Simulation summary

| Crystal | Symmetry | Theory | Formation energy from the elements [eV per atom] | measured |
|---|---|---|---|---|
| Sc7HfW11SbO48 | P1, triclinic | r²SCAN | -2.7 | - |
| Bi11MnO11(SO3)6F | P1, triclinic | r²SCAN | -1.4 | - |
| TaRe4N3 | P-6m2, hexagonal | r²SCAN | -0.4 | - |
| RbCrTe2 | R-3m, rhombohedral | r2SCANh | -0.9 | - |
| Rh2TiGe | I4/mmm, tetragonal | r²SCAN | -0.8 | - |
| B20 PdGa | - | r²SCAN | -0.7 | formation enthalpy -143 kJ/mol (give or take 0.024, by high-temperature direct synthesis calorimetry) |
| Gd3Al4Si2O4N7 | P4bm, tetragonal | r2SCAN+rVV10 | -2.2 | - |
| Cs3BS3 | R-3c, rhombohedral | r²SCAN | -1.2 | - |
| Mo9Zn7Al20 | C2/m, monoclinic | OFR2 | -0.3 | - |
| Hf7Ir2N6 | R-3m, rhombohedral | r²SCAN | -1.6 | - |
| Cd2GeSiAsP3 | P1, triclinic | r²SCAN | -0.2 | - |
| NiGe(OH)6 | P-1, triclinic | r2SCAN+U | -1.3 | - |
| Hf5C4N | Immm, orthorhombic | r²SCAN | -1.3 | - |
| GeTa4S8 | P63/mmc, hexagonal | r2SCAN+rVV10 | -1.1 | - |
| La2InAsN2 | P63mc, hexagonal | HSE06 | -1.0 | - |
| Hf5Ga3 | P63/mcm, hexagonal | r²SCAN | -0.5 | formation enthalpy -360 kJ/mol (give or take 0.022, by direct synthesis calorimetry) |